Calculated properties

Q: What does DFT-r2SCAN give for Ti3Pt2Ni [P21/m] (remark: doubtful: it relaxed to a cell whose proportions differ from the given one's by over 8%)?
A: The elastic Debye temperature is 284.3 K.

Task: estimate the DFT-PBEsol result for LiTaTe2 [P63/mmc].
Answer: elastic Debye temperature 248.5 K

Q: What does SevenNet-0 (machine-learned potential) give for NaVO2 [P2/c]?
A: The elastic Debye temperature is 529.2 K.

Task: estimate the DFT-r2SCAN result for InGaMgS4 [R3m].
Answer: elastic Debye temperature 268.6 K

Task: estimate the DFT-PBEsol result for Sr2PdAl [R3m].
Answer: elastic Debye temperature 134.7 K

Q: What does DFT-PBEsol give for Zr2Ti2Ag [Cmmm]?
A: The elastic Debye temperature is 309.0 K.

Task: estimate the DFT-r2SCAN result for TiNb3B4 [Pmm2].
Answer: elastic Debye temperature 805.1 K

Q: What does BLYP give for RbCdCl2Br [P4/mmm]?
A: The elastic Debye temperature is 187.7 K.

Task: estimate the DFT-PBEsol result for ScSe [P63/mmc].
Answer: elastic Debye temperature 384.6 K

Experiment gives PdTe (P63/mmc) a Debye temperature of 213 K (NiAs-type hexagonal, single crystal, calorimetric, low-temperature specific heat).
Q: What does DFT-PBEsol give for NiAs-type PdTe?
A: The elastic Debye temperature is 195.9 K.

Task: estimate the BEEF-vdW result for MgSn2PbTe4 [P2/m].
Answer: elastic Debye temperature 197.2 K

Q: What does MACE-MPA-0 (machine-learned potential) give for CoNiAs [Pnma]?
A: The elastic Debye temperature is 293.1 K.

Q: What does DFT-PBEsol give for Sr2PbO2S2 [C2/m]?
A: The elastic Debye temperature is 257.6 K.

Q: What does DFT-r2SCAN give for ScZr2As [Cmcm]?
A: The elastic Debye temperature is 359.4 K.

Q: What does DFT-PBEsol give for Ta2Nb2Ni5 [Immm] (cell parameters taken from Ta2Nb2Ir5)?
A: The elastic Debye temperature is 243.2 K.

Task: estimate the DFT-HSE06 result for Sc3CP [Cmcm].
Answer: elastic Debye temperature 616.5 K

Q: What does DFT-r2SCAN give for In2CrO6 [I-42m]?
A: The elastic Debye temperature is 425.6 K.

Task: estimate the DFT-PBEsol result for BaSrPb2S4 [P2/m].
Answer: elastic Debye temperature 246.3 K

Q: What does DFT-r2SCAN give for CsKMgPb [Amm2]?
A: The elastic Debye temperature is 109.2 K.

Q: What does DFT-PBEsol give for BaPdAgGa [R3m]?
A: The elastic Debye temperature is 191.5 K.

Q: What does PET-OMAD-S (machine-learned potential) give for SnSi6C3Ge4 [Imm2]?
A: The elastic Debye temperature is 282.5 K.

Q: What does DFT-PBEsol give for Sc2AlSb [Cmcm]?
A: The elastic Debye temperature is 312.7 K.

Task: estimate the DFT-PBEsol result for Y2Cd3Si2 [C2/m].
Answer: elastic Debye temperature 316.1 K

Task: estimate the DFT-PBEsol result for KIrS2 [P63/mmc].
Answer: elastic Debye temperature 314.2 K